DFT results

MgBeSi2As4 (I-4)
functional: PET-MAD-S 1.6 (machine-learned potential)
mean atomic volume: 21.2 Å3/atom

La2InCuSi2 (P-6m2)
functional: GGA-PBEsol
mean atomic volume: 22.7 Å3/atom

Pb2HgSnSe4 (P2/m)
functional: optPBE-vdW
mean atomic volume: 28.5 Å3/atom

TaS2 (R-3m)
functional: DFT-LDA
mean atomic volume: 18.6 Å3/atom
experimental value: TaS2 (Fmm2): volume 35.06 Å³/atom (diffraction)

BeHg4Te5 (I-4)
functional: HSE
mean atomic volume: 32.1 Å3/atom

SrCaMgAsSb (Cmc2_1)
functional: vdW-DF3-opt2
mean atomic volume: 28.9 Å3/atom

Ti4S2Se5Te (P3m1)
functional: r²SCAN+rVV10
mean atomic volume: 22.0 Å3/atom

NiCd3O4 (Pmmm)
functional: HSE12s
mean atomic volume: 11.9 Å3/atom

TiO2(B) (C2/m), +0.5% strain applied along the [010] axis
functional: GFN1-xTB (tight binding)
mean atomic volume: 10.6 Å3/atom
experimental value: unstrained TiO2 (P42/mnm): volume 10.41 Å³/atom (diffraction)

Hg4ZnSe2Te3 (Imm2)
functional: DFT-LDA
mean atomic volume: 30.1 Å3/atom

CsSrGaCl6 (P312)
functional: PBEsol+D3(BJ)
mean atomic volume: 32.4 Å3/atom

Sc2ZrPdPt2 (C2/c), ε_biax = +1% in the (001) plane
functional: r²SCAN
mean atomic volume: 19.0 Å3/atom

AgAu5In2 (I4/mmm)
functional: GGA-PBEsol
mean atomic volume: 17.9 Å3/atom

W2SnP (P4mm)
functional: HSE
mean atomic volume: 16.4 Å3/atom

KNO2 (Amm2)
functional: vdW-DF3-opt2
mean atomic volume: 15.3 Å3/atom
experimental value: KNO2 (Cm): volume 18.41 Å³/atom (diffraction)

TaNb6Ag (Pm-3)
functional: r²SCAN+SOC
mean atomic volume: 18.1 Å3/atom

Zn2AsN3 (Cmc2_1)
functional: vdW-DF3-opt1
mean atomic volume: 11.6 Å3/atom

NbAuLi (Cmme), 3 GPa
functional: PET-OMat-S (machine-learned potential)
mean atomic volume: 16.1 Å3/atom

In5N2As3 (I-4m2)
functional: r²SCAN+D3(BJ)-ATM
mean atomic volume: 22.2 Å3/atom

Ba3NiO4 (I4/mmm)
functional: GAM
mean atomic volume: 18.4 Å3/atom

TiIrCu (Cmcm), 2.5 GPa
functional: r²SCAN
mean atomic volume: 13.8 Å3/atom

ScZrSnN (P-3m1)
functional: PET-OMAD-S (machine-learned potential)
mean atomic volume: 16.6 Å3/atom

SiSn (Pmma)
functional: r²SCAN0
mean atomic volume: 26.4 Å3/atom

fluorite-type PtSn2, ε_biax = +2.4% in the (110) plane
functional: OFR2
mean atomic volume: 22.8 Å3/atom
experimental value: unstrained PtSn2 (Fm-3m): volume 22.19 Å³/atom (diffraction)

CaAg2SiSe4 (I-42m)
functional: r²SCAN
mean atomic volume: 24.2 Å3/atom

SnGe4SSe4 (R3m)
functional: HSE
mean atomic volume: 23.8 Å3/atom

NbPdCu4 (F-43m)
functional: optB86b-vdW
mean atomic volume: 13.1 Å3/atom

Lu2SiS (R-3m)
functional: BEEF-vdW
mean atomic volume: 22.0 Å3/atom

Pt8Ga (I4/mmm)
functional: GFN1-xTB (tight binding)
mean atomic volume: 16.7 Å3/atom

Al2PBi (I-42d)
functional: GGA-PBEsol
mean atomic volume: 25.4 Å3/atom

Pb3CdSnS5 (R3m), +1% strain applied along the [0001] axis
functional: GGA-PBEsol
mean atomic volume: 24.1 Å3/atom

Ta2NbPt (Fm-3m)
functional: GGA-PBEsol
mean atomic volume: 16.7 Å3/atom